{"compound": "hexagonal HfNbN2 (11-20)", "space_group": "#187", "system": "9.1 Å thick film", "method": "PET-OMAD-S (machine-learned potential)", "specific surface energy [J m-2]": 2.46}
{"compound": "tetragonal SrFe2As2", "space_group": "#139", "system": "As_Fe^{×} defect, 25 atoms per supercell, pure elements as reference", "method": "r2SCAN+rVV10", "remark": "doubtful: it includes the strain energy of another functional's geometry", "ΔE_f [eV]": -0.13}
{"compound": "trigonal TaWMo2N4", "space_group": "#156", "system": "B_N defect (next to 3 Mo and 3 W), B doping level: 6.25%", "method": "PBE", "DOS near E_F (about ±0.4 eV) [states/eV per atom]": 0.332}
{"compound": "orthorhombic MgZnSiO4", "space_group": "#74", "system": "O_i^{×} defect, 28-atom simulation cell", "method": "r²SCAN", "largest atomic shift in the host crystal [angstrom]": 1.116}
{"compound": "LaCu2Ge2", "space_group": "I4/mmm", "system": "neutral Ge vacancy, 25-atom cell, from the pure elements", "method": "r²SCAN", "remark": "doubtful: it includes the strain energy of another functional's geometry", "ΔE_f [eV]": 2.15}
{"compound": "stishovite (SiO2)", "space_group": "P42/mnm", "system": "(100) surface, 10.6 Å film", "method": "PBE", "theoretical min. direct gap [eV]": 4.586, "lab value": "bulk SiO2 (P42/mnm): optical gap 8.75 eV (single crystal, 290 K, optical absorption threshold)"}
{"compound": "rhombohedral MnS", "space_group": "#166", "method": "r²SCAN", "largest single-site spin moment (m_max) [μ_B]": 4.304, "lab value": "MnS (Fm-3m): ordered moment 4.54 μB (for Mn, at 4.2 K, by neutron diffraction)"}
{"compound": "Ga3AlP3Sb", "space_group": "Pmm2", "method": "GFN1-xTB (tight binding)", "atomic volume [Å³/atom]": 23.5}